Calculated properties

| Compound | Symmetry | Case | Theory | Result | observed |
|---|---|---|---|---|---|
| lithium zirconium nitride | No. 164 | +3% [11-20] uniaxial strain, lateral dimensions fixed | HSE06@PBE | calculated minimum direct band gap 3.709 eV | - |
| cobalt | No. 225 | - | DFT-LDA | V/N 10.2 Å3/atom | volume = 11.17 Å³/atom (diffraction) |
| WPI | No. 187 | - | rev-vdW-DF2 | V/N 20.4 Å3/atom | - |
| Sn3C2Ge | Imm2 | - | GGA-PBEsol | DOS within ~0.2 eV of E<sub>F</sub> 0.102 states/eV per atom | - |
| Al<sub>2</sub>GaInO<sub>6</sub> | No. 146 | at p = 7.5 GPa | WC | electron effective mass 0.31 mₑ | - |
| L11 CuPt | - | -1% uniaxial deformation along [0001] | PET-OMat-S (machine-learned potential) | strain energy 1.052 meV atom⁻¹; uniaxial tensile stress (negative in compression) -2.353 GPa | - |
| ZrSnGe2O8 | Cmmm | - | SCAN | electron effective mass 0.32 mₑ | - |
| GaAl3S6 | R-3 | - | HSE06@PBE | calculated bandgap 2.20 eV | - |
| zinc thiogallate | No. 39 | - | GGA-PBEsol | ρ 3.829 g/cm^3; a 7.456 angstrom; unit-cell parameter b 7.447 angstrom; cell length c 10.40 angstrom | ZnGa2S4 (defect chalcopyrite (uncertain)): density = 3.8 g/cm³ |
| Mg3ZnO4 | R-3m | -3% biaxial strain in the (0001) plane | SevenNet-0+D3(BJ) (machine-learned potential) | V/N 9.1 Å3/atom | - |
| HfZrSi2O8 | I-4m2 | - | r2SCAN meta-GGA | incompressibility 232 GPa | - |
| AlLu<sub>2</sub>ScO<sub>6</sub> | No. 146 | - | SevenNet-0 (machine-learned potential) | ΔH<sub>f</sub> -3.47 eV/atom | - |
| Pd<sub>6</sub>GeSi<sub>2</sub> | No. 174 | ε<sub>biax</sub> = -3% in the (0001) plane | GGA-PBE | a 6.425 angstrom; cell length c 3.670 angstrom; ρ 9.710 g/cm^3; ⟨d<sub>NN</sub>⟩ 2.469 angstrom; smallest first-neighbour distance of palladium 2.419 angstrom; distance from Pd to its farthest first-shell neighbor 2.959 angstrom | - |
| Hf2Ti3Mo3N8 | Pm | - | GGA-PBE | smallest first-neighbour distance of nitrogen 2.068 angstrom; distance from N to its farthest first-shell neighbor 2.537 angstrom | - |
| MnCd<sub>5</sub>Se<sub>2</sub>Te<sub>4</sub> | No. 8 | - | MACE-MPA-0 (machine-learned potential) | lowest optical phonon frequency at Γ (imaginary shown as negative) 32.75 cm⁻¹ | - |
| AlCu<sub>2</sub>Ru | No. 225 | fixed ZrCu<sub>2</sub>Al cell | GGA-PBE | DOS within ~0.2 eV of E<sub>F</sub> 0.748 states/eV per atom; average Fermi velocity 3.198 10⁵ m/s | - |